Y8Sb3Te4 (C2/m), S substituting for Te (site 3 of 3), 1 in 8 / LDA / electronic density of states near the Fermi level (within about 0.4 eV): 0.483 states/eV per atom
TlPdF3 (Pm-3m), neutral F vacancy, 40-atom cell / r²SCAN+SOC / electronic density of states near the Fermi level (within about 0.4 eV): 0.293 states/eV per atom
tetragonal CaTi2Ga4 intermetallic (I4/mmm), (100) face, 6.8 Å film / HSE06 / electronic density of states near the Fermi level (within about 0.2 eV): 0.564 states/eV per atom
rhombohedral S1 Sb1 Sc2 (R3m) / HSEsol / electronic density of states near the Fermi level (within about 0.4 eV): 0.463 states/eV per atom
tetragonal KRuO4 (potassium ruthenium oxide) (I41/a) / MACE-MPA-0 (machine-learned potential) / volume per atom: 19 Å3/atom; vs experiment: volume 17.03 Å³/atom (diffraction)
monoclinic ZrSn3Se8 (zirconium tin selenide) (P2/m), free-standing 2D crystal, 2 layers / HISS / computed minimum direct band gap: 1.166 eV
Sc2Zn3Si (Fmmm), neutral Sc vacancy (next to 2 Sc, 2 Si and 10 Zn), 36-atom cell, from the pure elements / r²SCAN / defect formation enthalpy ΔH_f: 2.8 eV
CsTlBr2 (R-3m), Te substituting for Br, 1 in 14 / LDA / M_tot per cell: 0.997 Bohr magnetons / maximum local spin moment: 0.315 Bohr magnetons
orthorhombic Mg1 S2 Se2 Ta2 (Pnnm) / revPBE0 (remark: doubtful: it includes the strain energy of another functional's geometry) / E_mix (ref. MgTa2S4 and MgTa2Se4, both Pnnm): 5.852 meV/atom
monoclinic Ti3GaAl2 intermetallic (C2/m), (100) face, 4.2 Å film / PBEsol / work function: 4.1 eV
HfPtNiIn (F-43m) / PBEsol / second-order elastic constant C44: 75.07 GPa / Poisson's ratio (Hill): 0.396
tetragonal YSc4Ir5 intermetallic (P4/mmm), neutral antisite Sc on the Y sublattice, 40-atom cell, from the pure elements / HSE06 (remark: doubtful: it includes the strain energy of another functional's geometry) / defect formation enthalpy ΔH_f: -0.5 eV
orthorhombic Al2 Ni2 Si2 Ta1 Ti1 (Pmm2) / r²SCAN / bulk modulus K: 153 GPa
orthorhombic NaHCN2 (Pbcm), neutral N vacancy (3-fold site), 40-atom cell / PBEsol (remark: doubtful: the cell isn't fully relaxed) / M_tot per cell: 1 Bohr magnetons / maximum local spin moment: 0.176 Bohr magnetons
clinopyroxene MgGeO3, Au substitutional on Mg (site 2 of 2), 25% Au / PBEsol / computed E_LUMO − E_HOMO: 0.304 eV
monoclinic Ni3Si4 (nickel silicide) (C2/m), (010) face, 3.6 Å film / r²SCAN / ⟨d_NN⟩: 2.279 Å / film thickness (nucleus to nucleus): 2.575 Å / shortest interatomic distance: 2.261 Å
tetragonal V5Ir4Pt intermetallic (P4/mmm) / PBEsol / lowest Γ-point phonon frequency excluding acoustic modes (imaginary reported as negative): 55.35 cm-1
monoclinic Ba1 Bi1 La1 Ni1 O6 (Cm) / r²SCAN / computed E_LUMO − E_HOMO: 0.103 eV
Fe2GaAl (Fm-3m), neutral Al vacancy, 32-atom cell / PBEsol / electronic density of states near the Fermi level (within about 0.4 eV): 0.994 states/eV per atom / spin polarisation in the vicinity of the Fermi level: -35.35 % / maximum local spin moment: 1.708 Bohr magnetons
rhombohedral SrIr2CuGa4 intermetallic (R-3m), (11-20) face, 6.3 Å film / HSE06 / computed bandgap: 0.0 eV
orthorhombic Cu2 Mg1 S2 Si1 Te2 (Fmm2) / PBEsol+D3(BJ) / computed bandgap: 0.7 eV
trigonal La2PbI2 (lanthanum lead iodide) (P-3m1) / optB86b-vdW / volume per atom: 40 Å3/atom
tetragonal I1 N1 U1 (P4/nmm), free-standing 2D crystal, 1 layer / LDA / maximum local spin moment: 1.785 Bohr magnetons
Ba3Bi4O12 (Im-3), neutral Bi vacancy, 38-atom cell, from the pure elements / optPBE-vdW (remark: doubtful: it includes the strain energy of another functional's geometry) / defect formation enthalpy ΔH_f: 6.2 eV
monoclinic Al2 B5 N7 (C2) / PBEsol / bulk modulus K: 307 GPa
orthorhombic Ti3Nb intermetallic (Amm2), (010) face, 6.3 Å film / vdW-DF-cx / computed bandgap: 0.0 eV; vs experiment: bulk Ti3Nb (phase not stated): band gap 0 eV (a metal, no gap)
Ag5Cu3 (I4mm), (100) surface, 5.9 Å film / HSE06 (remark: doubtful: it includes the strain energy of another functional's geometry) / surface energy per unit area: 1.0 J m⁻²
orthorhombic LaIrAuAl5 intermetallic (Imm2), (010) face, 11.0 Å film / BLYP (remark: doubtful: it includes the strain energy of another functional's geometry) / surface energy per unit area: 1.0 J m⁻²
monoclinic Ag1 In1 Se1 Te1 (Cc) / PBEsol / heat of formation: -0.3 eV per atom
orthorhombic Pt6Ni5P (platinum nickel phosphide) (Immm), (001) face, 11.5 Å film / MACE-MPA-0 (machine-learned potential) / surface energy per unit area: 1.8 J m⁻²
Mg2Pd2Ga3 (C2/m), (001) surface, 6.2 Å film / WC / electronic density of states near the Fermi level (within about 0.2 eV): 0.872 states/eV per atom
orthorhombic CdHg3S4 (cadmium mercury sulfide) (Pmn21), Bi substitutional on Cd, 1 in 4 / r²SCAN / unit-cell edge length a: 8.477 Å / unit-cell parameter b: 7.339 Å / unit cell dimension c: 6.857 Å / mean dopant-site bond length (CN = 4): 2.727 Å / change in average atomic volume: 2.577 %